DFT results

Task: estimate the G0W0@HSE06 result for rhombohedral MnPSe<sub>3</sub> (space group R-3) (structure relaxed with r2SCAN+rVV10).
Answer: calculated smallest direct gap 3.07 eV
Measurements on MnPSe3 (R-3) find an optical gap of 2.5 eV.

Task: estimate the G0W0@HSE06 result for CdP4 (space group P21/c) (on the r2SCAN structure).
Answer: calculated smallest direct gap 1.34 eV
Experimentally, CdP4 (P21/c) has a band gap of 0.91 eV.

Q: What does HSE06 give for vacancy-ordered double perovskite Cs<sub>2</sub>TeBr<sub>6</sub>?
A: The calculated smallest direct gap is 3.00 eV.

Q: What does LDA give for spinel-type K<sub>2</sub>Zn(CN)<sub>4</sub>?
A: The calculated smallest direct gap is 6.01 eV.

Task: estimate the r2SCAN0 result for scheelite-type ZrGeO<sub>4</sub>.
Answer: calculated smallest direct gap 7.27 eV

Q: What does HSE06+D3 give for monoclinic SmPO<sub>4</sub> (remark: 4f levels left out)?
A: The calculated smallest direct gap is 7.74 eV.

Q: What does HSE06 give for rhombohedral NaInSe<sub>2</sub> (space group R-3m) (based on the r2SCAN crystal structure)?
A: The calculated smallest direct gap is 2.11 eV.

Task: estimate the HSE06+D3 result for zircon-type ZrSiO<sub>4</sub>.
Answer: calculated smallest direct gap 6.91 eV

Task: estimate the PBE0 result for Rb3Ti3O(PO4)3(P2O7) (space group Pca21) (on the r2SCAN structure).
Answer: calculated smallest direct gap 5.17 eV
Measurements on it find a band gap of 3.54 eV (orthorhombic, UV-Vis diffuse reflectance).

Q: What does HSE06 give for hexagonal NiS?
A: The calculated smallest direct gap is 2.54 eV.

Q: What does r2SCANh give for cubic Gd<sub>3</sub>Ga<sub>5</sub>O<sub>12</sub> (space group Ia-3d) (based on the r2SCAN crystal structure)?
A: The calculated smallest direct gap is 4.95 eV.
As measured, it has a band gap of 5.66 eV (single crystal, spectroscopic ellipsometry and transmittance).

Q: What does HSEsol give for monoclinic RbBiGeS<sub>4</sub> (space group P2<sub>1</sub>/c)?
A: The calculated smallest direct gap is 2.80 eV.